According to PBE+D3(BJ), TaWSe₄ (space group P6̄m2) (+2% [112̄0] uniaxial strain) has an atomic volume of 21 Å³ per atom. According to GGA-PBEsol, ScInYGaN₄ (space group P2/m) has a lattice parameter along the a axis of 5.646 Å, a cell parameter along the b axis of 3.207 Å, a c-axis lattice parameter of 5.666 Å, a density of 6.444 g cm⁻³, a mean nearest-neighbour distance of 2.211 Å and a conventional unit-cell parameter β of 109.9 deg. According to EAM (force field), MoCo₉ (space group P6̄m2) has an atomic volume of 12 Å³ per atom. According to PBEsol+D3(BJ), GaAlP2N4 (space group Pmm2) (on the lattice of GaAlB2N4) has an average DOS within approximately ±0.2 eV of the Fermi level of 0.260 states/eV per atom. At the GGA-PBE level, Au₉Ag₂CuIn₃ (space group P3m1) (at p = 8 GPa) shows a lattice parameter along the a axis of 4.486 Å, a c-axis lattice parameter of 16.57 Å, a density of 13.78 g cm⁻³, a mean nearest-neighbour distance of 2.674 Å, a min. Au–1NN distance of 2.530 Å and a longest Au–X distance (X = first-shell neighbor) of 3.330 Å. At the GGA-PBEsol level, Sc₂AlBiO₆ (space group R3) (-1% equibiaxial strain in (0001)) shows a calculated energy gap of 2.8 eV. At the WC level, Nb (space group Fm3̄m) (remark: doubtful) shows an average DOS within approximately ±0.2 eV of the Fermi level of 1.538 states/eV per atom. According to PET-OMAD-S (machine-learned potential), BiSbO₄ (space group I4₁/a) (remark: without LO-TO splitting) has a highest phonon wavenumber at q = 0 (without LO–TO splitting) of 670 1/cm. As measured, BiSbO4 (C2/c) has a highest zone-centre phonon of 783 cm⁻¹ (powder, Raman). At the MACE-MPA-0 (machine-learned potential) level, InBP2 (space group P3m1) shows an arithmetic mean of the Voigt and Reuss shear moduli of 23.44 GPa, a modulus of elasticity (Hill average) of 63.30 GPa, a stiffness matrix element C11 of 84.01 GPa, a stiffness matrix element C12 of 40.84 GPa, a stiffness matrix element C13 of 69.57 GPa and a stiffness matrix element C33 of 181.8 GPa. According to GGA-PBE, NaYF4 (space group R-3m) (remark: doubtful) has a hole conductivity effective mass (directional harmonic mean) of 2.265 m_e. At the GGA-PBEsol level, ZrNF (space group F4̄3m) shows a polycrystalline longitudinal sound velocity of 7.186 km/s, an isotropic aggregate VS of 3.460 km/s and a Debye temperature ΘD from the average sound velocity of 514.5 K. According to GGA-PBEsol, a sheet of W₃S₅Se has a calculated lowest direct bandgap of 1.899 eV. According to PBEsol+D3(BJ), Ga₂SeS (space group R3m) has a calculated lowest direct bandgap of 1.166 eV. At the GGA-PBEsol level, B₂Te₅ (space group I4/m) (remark: without LO-TO splitting) shows a highest phonon wavenumber at q = 0 (without LO–TO splitting) of 631 1/cm. According to PBE+U, Cs₂Cr₂Sb₂O₇ (space group C2/m) has a lattice parameter along the a axis of 10.17 Å, a cell parameter along the b axis of 6.306 Å, a c-axis lattice parameter of 8.966 Å and a conventional unit-cell parameter β of 91.30 deg. At the SevenNet-0 (machine-learned potential) level, YCoO₃ (space group R3c) shows a lowest q = 0 optical phonon frequency ν_opt (minus sign if imaginary) of -31.17 1/cm.